First-principles data

In the lab, PbO2 (P42/mnm) shows a volume of 13.87 Å³/atom (diffraction). Calculations on β-plumbic oxide with RPBE yield an atomic volume of 15.3 A^3/atom.

Measurements on LaCu2 (P6/mmm) find a volume of 20.81 Å³/atom (diffraction). With BEEF-vdW, we obtain for hexagonal LaCu$_{2}$ (P6/mmm, No. 191) an atomic volume of 21.5 A^3/atom.

In experiments on NbRh3 (Pm-3m), the volume is 14.34 Å³/atom (diffraction). With PET-OMat (a learned potential that was trained on PBE), at its own relaxed structure and not DFT's, we obtain for cubic NbRh$_{3}$ (Pm-3m, No. 221) an atomic volume of 14.8 A^3/atom.

As measured, Pb4Ga4GeS12 (P-421c) has a volume of 23.43 Å³/atom (293 K, diffraction). Calculations on tetragonal Pb$_{4}$Ga$_{4}$GeS$_{12}$ (P-42$_{1}$c, No. 114) with vdW-DF3-opt2 yield an atomic volume of 23.5 A^3/atom.

Measurements on AgNbO3 (Pbcm) find a volume of 12.15 Å³/atom (292 K, diffraction). Calculations on orthorhombic perovskite silver metaniobate (Pbcm, No. 57) with r2SCAN0 yield an atomic volume of 12.1 A^3/atom.

Calculations on InAlP2 (I-42d) with SCAN yield an atomic volume of 22.8 A^3/atom.

As measured, Ba4Ge3S9Cl2 (P63) has a volume of 27.96 Å³/atom (293 K, diffraction). With SCAN, we obtain for hexagonal Ba$_{4}$Ge$_{3}$S$_{9}$Cl$_{2}$ (P6$_{3}$, No. 173) an atomic volume of 28.4 A^3/atom.

As measured, LaSi (Pnma) has a volume of 25.16 Å³/atom (diffraction). Calculations on FeB-type LaSi (Pnma) with PBE0 yield an atomic volume of 25.6 A^3/atom.